Simulation summary

With GW (G0W0 from r2SCAN), we obtain for Ge$_2$SeTe [Cm] a calculated smallest direct gap of 0.881 eV. Calculations on krypton [P6$_3$/mmc] with CHGNet 0.3.0+D3(BJ) (machine-learned potential) yield a volume of 55 Å³/atom. Calculations on C$_{13}$H$_{16}$Ru [P2$_1$2$_1$2$_1$] (at 8 GPa) with DFT (r2SCAN) (remark: doubtful) yield a hole mass (harmonic mean over directions) of 5.095 m_e. With PET-OMat-S (machine-learned potential), we obtain for SrCa$_3$Cu$_4$ [P3m1] a volume of 28 Å³/atom. With r2SCAN+rVV10, we obtain for Ge2S3Te [P3m1] a volume of 22 Å³/atom. Calculations on CsKH$_2$I$_4$ [I422] with DFT-PBEsol yield an elastic constant C13 of 6.20 GPa, an elastic constant C33 of 11.45 GPa, an elastic constant C44 of 3.41 GPa, a Poisson's ratio (Hill average) of 0.333, a longitudinal speed of sound in a polycrystal of 1.965 km/s and a transverse speed of sound in a polycrystal of 0.982 km/s. With DFT (r2SCAN), we obtain for Ba2Au3In4Ga [P-4m2] (-1.5% biaxial strain in the (100) plane) a volume of 26 Å³/atom. Calculations on SrNiGa$_6$ [P4/mmm] (on the lattice of CaNiGa6) with DFT (r2SCAN) yield an elastic constant C33 of 152.4 GPa, an elastic constant C44 of 39.41 GPa, a Poisson's ratio (Hill average) of 0.289, a longitudinal speed of sound in a polycrystal of 4.730 km/s, a transverse speed of sound in a polycrystal of 2.578 km/s and an elastic Debye temperature of 329.0 K. Calculations on CaLiGa$_3$ [I$\bar{4}$m2] (-3% uniaxial strain along [100]) with DFT-PBEsol yield a calculated band gap of 0.0 eV. With PET-OMat-S (machine-learned potential), we obtain for ScInGaTiO$_6$ [R3] a lowest optical phonon at the zone centre (negative if imaginary) of 129.5 cm⁻¹. With MACE-MPA-0 (machine-learned potential), we obtain for Y$_2$PbSi [Amm2] a shear modulus (Hill average) of 40.73 GPa, a Young's modulus (Hill average) of 101.4 GPa, a Poisson's ratio (Hill average) of 0.244, a longitudinal speed of sound in a polycrystal of 4.253 km/s, a transverse speed of sound in a polycrystal of 2.474 km/s and an elastic Debye temperature of 276.7 K. Calculations on Pb$_4$GeS$_4$Se [R3m] with MACE-MPA-0 (machine-learned potential) yield a volume of 26 Å³/atom. Calculations on Na$_2$ThSb$_2$ [P$\bar{3}$m1] (+1.5% shear strain between [1-100] and [11-20]) with HISS (remark: doubtful) yield a mean electron mass of 0.57 m_e. With GLLB-SC, we obtain for HfPt2S6 [C2/m] a hole mass (harmonic mean over directions) of 0.859 m_e. With DFT (LDA), we obtain for WRu [Pm$\bar{3}$m] (on the lattice of TiRu) a density of states within about 0.2 eV of the Fermi level of 1.903 states/eV per atom, a mean Fermi velocity of 3.541 10⁵ m/s, an elastic constant C11 of 39.20 GPa, an elastic constant C12 of 593.1 GPa, an elastic constant C44 of 121.7 GPa and a largest spin moment on one atom of 0.000 μB. With vdW-DF-cx, we obtain for BaLaMn$_2$S$_5$ [P4/mmm] (-1.5% biaxial strain in the (001) plane) a density of states within about 0.2 eV of the Fermi level of 0.435 states/eV per atom, a spin polarisation near the Fermi level of -17.00 % and a largest spin moment on one atom of 3.660 μB. Calculations on B1 Br4 Na1 [Cmcm] with DFT (LDA) yield a hole mass (harmonic mean over directions) of 1.933 m_e. Calculations on ZrTa$_4$Mo [Amm2] (-3% biaxial strain in the (010) plane) with DFT (r2SCAN) yield a longest distance from Ta to its first shell of neighbours of 3.415 Å and a strain normal to the (010) plane of 3.785 %. Calculations on Cu$_3$InSe$_6$ [Cmmm] with DFT (r2SCAN) yield a volume of 22 Å³/atom. Calculations on Pb$_3$SnS$_4$ [Pmm2] (-1.2% uniaxial strain along [010]) with rev-vdW-DF2 yield an energy relative to the unstrained cell of 0.770 meV/atom and a uniaxial stress, positive in tension of -0.755 GPa. Calculations on HfTiMo$_2$O$_{10}$ [P$\bar{1}$] (+0.8% uniaxial strain along [001]) with DFT-PBEsol (remark: doubtful) yield a hole mass (harmonic mean over directions) of 0.648 m_e. With PET-OMat-S (machine-learned potential), we obtain for Ba$_2$IrO$_4$ [I4/mmm] (+2% biaxial strain in the (001) plane, other dimensions held) an energy relative to the unstrained cell of 9.657 meV/atom and a mean in-plane stress, positive in tension of 4.499 GPa. With r2SCAN+D3(BJ), we obtain for C$_4$H$_{10}$N$_2$S$_4$ [P2$_1$/c] (at 6 GPa) a mean distance to the nearest neighbour of 1.215 Å, a shortest distance from H to its first shell of neighbours of 1.020 Å and a longest distance from H to its first shell of neighbours of 1.085 Å. Calculations on TaRh$_2$ [Cmmm] (-0.75% biaxial strain in the (100) plane) with DFT (r2SCAN) yield a calculated band gap of 0.0 eV. With DFT-PBEsol, we obtain for Mg$_4$Hf$_4$Cu$_3$AgAu$_4$ [P$\bar{4}$3m] (on the lattice of Mg4Hf4Cu3AgZn4) (remark: doubtful) a density of states within about 0.4 eV of the Fermi level of 0.437 states/eV per atom. Calculations on davemaoite (calcium metasilicate) [Pm$\bar{3}$m] with MACE-MPA-0 (machine-learned potential) yield a longitudinal speed of sound in a polycrystal of 10.46 km/s, a transverse speed of sound in a polycrystal of 6.416 km/s and an elastic Debye temperature of 1001 K. Measurements on CaSiO3 (wollastonite, P-1) find a longitudinal speed of sound of 7.48 km/s, a transverse speed of sound of 4.26 km/s and a Debye temperature of 594 K (from elastic constants). With PET-OMat-S (machine-learned potential), we obtain for CoAg$_5$Al [I4mm] an energy of formation of 0.1 eV/atom. With MS2, we obtain for Ca$_2$ScTaO$_6$ [P4/mmm] (remark: doubtful) a mean electron mass of 0.43 m_e. Calculations on rhombohedral AgBiSe2 [R-3m] with r2SCAN+rVV10 yield a volume of 24 Å³/atom. Experimentally, it has a volume of 24.77 Å³/atom (diffraction). Calculations on MgHgPb2As4 [I-4] (+1% biaxial strain in the (001) plane, other dimensions held) with DFT (r2SCAN) yield a mean distance to the nearest neighbour of 2.671 Å, a shortest distance from As to its first shell of neighbours of 2.643 Å and a longest distance from As to its first shell of neighbours of 2.739 Å. Calculations on Zr$_3$TiSe$_8$ [Cmmm] (-1.5% uniaxial strain along [010]) with PET-OMat-S (machine-learned potential) yield an energy relative to the unstrained cell of 2.165 meV/atom and a uniaxial stress, positive in tension of -1.785 GPa. With DFT-PBEsol, we obtain for CoCu$_3$Ni$_3$ [Imm2] a volume of 11 Å³/atom.